Simulation summary

* KH2N (space group P2_12_12): HSE06 calculated widest gap in the density of states around E_F 3.752 eV, calculated E_gap (HOMO-LUMO) 3.752 eV
* Cd4HfSnO8 (space group P2/m), neutral vacancy on the oxygen sublattice (next to 4 Cd and 1 Sn), calculated in a cell of 28 atoms: HSE06 calculated widest gap in the density of states around E_F 1.231 eV, calculated E_gap (HOMO-LUMO) 1.231 eV
* Ba2TiSnO6 (space group Fm-3m): r²SCAN+D3(BJ) calculated widest gap in the density of states around E_F 3.454 eV, calculated E_gap (HOMO-LUMO) 3.454 eV
* Mg2Pb4S3Se3 (space group P1), arsenic-for-sulfur substitution (site 2 of 3), substituted fraction x = 1/6: HSE06 calculated widest gap in the density of states around E_F 0.593 eV, calculated E_gap (HOMO-LUMO) 0.000 eV
* stannite-type Cu2HgSnSe4, silicon-for-copper substitution, substituted fraction x = 1/8: r2SCAN calculated widest gap in the density of states around E_F 0.240 eV, calculated E_gap (HOMO-LUMO) 0.000 eV [experiment: undoped Cu2HgSnSe4 (stannite, I-42m): band gap = 0.17 eV (300 K, direct)]
* SrAg2S2 (space group Fddd), La substituting for Sr, 1 in 6: HSE06 calculated widest gap in the density of states around E_F 1.693 eV, calculated E_gap (HOMO-LUMO) 0.000 eV
* Rb2K2HgP2 (space group R-3m), antimony-for-phosphorus substitution, substituted fraction x = 1/8: r2SCAN calculated widest gap in the density of states around E_F 1.094 eV, calculated E_gap (HOMO-LUMO) 1.094 eV
* ordered BeS0.5Se0.5 (space group P-4m2), arsenic-for-sulfur substitution, substituted fraction x = 1/16: HSE06 calculated widest gap in the density of states around E_F 2.052 eV, calculated E_gap (HOMO-LUMO) 0.907 eV, cell spin magnetic moment 1 Bohr magnetons, maximum atom-resolved spin moment 0.282 Bohr magnetons
* trirutile Li2TiF6, oxygen-for-fluorine substitution (site 1 of 2), doped with 4.17% oxygen: HSE06 calculated widest gap in the density of states around E_F 3.605 eV, calculated E_gap (HOMO-LUMO) 3.605 eV, cell spin magnetic moment 1 Bohr magnetons, maximum atom-resolved spin moment 0.754 Bohr magnetons
* Mg2Cd5Te7 (space group R3m): vdW-DF-cx calculated widest gap in the density of states around E_F 1.030 eV, calculated E_gap (HOMO-LUMO) 1.030 eV
* Ga5AlP5Sb (space group Pmm2), neutral vacancy on the gallium sublattice (site 2 of 5), calculated in a cell of 24 atoms: r2SCAN (remark: doubtful: the moment doesn't fit the electron count, so bands are partly filled on this k-mesh) calculated widest gap in the density of states around E_F 0.587 eV, calculated E_gap (HOMO-LUMO) 0.000 eV
* Na4AgCuP2 (space group C2/m), Mg substituting for Cu, 1 in 4: r2SCAN calculated widest gap in the density of states around E_F 0.827 eV, calculated E_gap (HOMO-LUMO) 0.000 eV
* ScGaAlN3 (space group P6_3mc), phosphorus-for-nitrogen substitution (next to 3 Al and 1 Sc), substituted fraction x = 1/18: GAM calculated widest gap in the density of states around E_F 2.538 eV, calculated E_gap (HOMO-LUMO) 2.538 eV
* orthorhombic Cu2ZnSiSe4, iron-for-zinc substitution, substituted fraction x = 1/4: DD-RSH-CAM calculated widest gap in the density of states around E_F 2.210 eV, calculated E_gap (HOMO-LUMO) 2.210 eV, cell spin magnetic moment 4 Bohr magnetons, maximum atom-resolved spin moment 3.739 Bohr magnetons [experiment: undoped Cu2ZnSiSe4 (wurtz-stannite, Pmn21): band gap = 2.2 eV (300 K, indirect)]
* ScIn2AlN4 (space group Amm2): HISS calculated widest gap in the density of states around E_F 3.168 eV, calculated E_gap (HOMO-LUMO) 3.168 eV
* rocksalt CaO, bromine-for-oxygen substitution, substituted fraction x = 1/16: PBEsol (remark: doubtful: the moment doesn't fit the electron count, so bands are partly filled on this k-mesh) calculated widest gap in the density of states around E_F 3.348 eV, calculated E_gap (HOMO-LUMO) 0.000 eV [experiment: undoped CaO (Fm-3m): band gap = 7.0 eV]